{"compound": "TlCrGeSeS3", "space_group": "P2_1/m", "method": "r²SCAN", "computed band gap [eV]": 0.89}
{"compound": "AgZnInO3", "space_group": "R3m", "method": "HSE06", "computed band gap [eV]": 1.91}
{"compound": "LiZn2GaO4", "space_group": "Pmn2_1", "method": "r²SCAN", "computed band gap [eV]": 2.44}
{"compound": "beryllium silicon nitride", "space_group": "Pna2_1", "method": "GW (G0W0@r2SCAN)", "computed band gap [eV]": 7.57}
{"compound": "Hg3ZnSe4", "space_group": "I-42m", "method": "HSE06", "computed band gap [eV]": 0.39}
{"compound": "MgBeAl2Si2N6", "space_group": "P2_1", "method": "r²SCAN", "computed band gap [eV]": 5.40}
{"compound": "Hf2(CN2)N2", "space_group": "P-3m1", "method": "r²SCAN", "computed band gap [eV]": 2.80}
{"compound": "Zn2GeSiAs4", "space_group": "I-42m", "method": "HSE06", "computed band gap [eV]": 0.47}
{"compound": "PtMo15O47", "space_group": "P1", "method": "r²SCAN", "computed band gap [eV]": 0.86}
{"compound": "Sc7IrBr12", "space_group": "R-3", "method": "HSE06", "computed band gap [eV]": 0.48}
{"compound": "Ac2Si2S7", "space_group": "P-1", "method": "r²SCAN", "computed band gap [eV]": 2.94}
{"compound": "Ca15PoS14", "space_group": "Immm", "method": "r2SCANh", "computed band gap [eV]": 2.12}
{"compound": "LuMgScTiO6", "space_group": "R-3", "method": "HSE06", "computed band gap [eV]": 4.82}
{"compound": "NaBi12AlTe21", "space_group": "P3", "method": "r2SCAN+rVV10", "computed band gap [eV]": 0.00}
{"compound": "MnFe14Ga", "space_group": "Cmmm", "method": "r²SCAN", "computed band gap [eV]": 0.00}
{"compound": "Pd2PtSe3", "space_group": "P4_2/mbc", "method": "HSE06", "computed band gap [eV]": 0.96}
{"compound": "KBeAlTe3", "space_group": "C2/c", "method": "r2SCAN+rVV10", "computed band gap [eV]": 2.55}
{"compound": "InIrS3", "space_group": "R3m", "method": "optB86b-vdW", "computed band gap [eV]": 0.80}
{"compound": "InAlO3", "space_group": "Pnma", "method": "HSE06 with spin-orbit coupling", "computed band gap [eV]": 4.40}
{"compound": "calcium metaborate-I", "method": "HSE06", "computed band gap [eV]": 7.13}
{"compound": "KBa3BiZn2Ge3O14", "space_group": "P2_1", "method": "r²SCAN", "computed band gap [eV]": 1.40}
{"compound": "Ca7Cu8NiO16", "space_group": "Amm2", "method": "r2SCAN+U", "computed band gap [eV]": 1.39}
{"compound": "CdI2-type hafnium diselenide", "system": "start: r²SCAN", "method": "GW (G0W0@r2SCAN)", "computed band gap [eV]": 1.56, "measured": "band gap 1.31 eV (20 K, transmittance and thermoreflectance)"}
{"compound": "tin diselenide", "space_group": "I4_1/acd", "method": "r2SCAN+rVV10", "computed band gap [eV]": 1.20, "measured": "SnSe2 (P-3m1): band gap 1.03 eV"}